compound; symmetry; system; experimental value; functional; remark; result
MgCu₄P₂; P4₂/mnm; -; -; SevenNet-0 (machine-learned potential); -; volume per atom 14 A^3/atom
HfV2C; Cmmm; -; -; DFT-HSE06; doubtful: it includes the strain energy of another functional's geometry; formation energy from the elements -0.5 eV/atom
Ru₂Pt₃Ag; P4/mmm; -; -; DFT-PBEsol; -; "density of states within about 0.2 eV of the Fermi energy 1.281 states/eV per atom; G_VRH 110.0 GPa; Hill-averaged Young's modulus 288.4 GPa; C11 450.2 GPa; C12 144.5 GPa; C13 193.0 GPa"
CuAsS; P3̄m1; -; CuAsS (Pnma): volume 19.35 Å³/atom (298 K, diffraction); r²SCAN+SOC; -; volume per atom 19 A^3/atom
Al2NP; Pmn21; at 6 GPa; -; MS-B86bl; -; calculated minimum vertical band gap 0.612 eV
NiPt3Al8; Pm-3m; -; -; SevenNet-0 (machine-learned potential); -; formation energy from the elements -0.8 eV/atom
ordered RuGe₀.₂₅Si₀.₇₅; R3; pressurized to 2 GPa; -; DFT-r2SCAN; -; "lowest Γ-point phonon frequency excluding acoustic modes (imaginary reported as negative) 154.9 cm-1; average lattice thermal conductivity at room temperature 12.69 W/mK; lattice thermal conductivity perpendicular to the c axis at room temperature 12.36 W/mK; κ_L along the c axis at room temperature 13.35 W/mK; average κ_L at room temperature (isotopically pure) 13.12 W/mK"
VIr; P4/mmm; on the lattice of VNi; -; DFT-HSE06; -; calculated E_gap 0.0 eV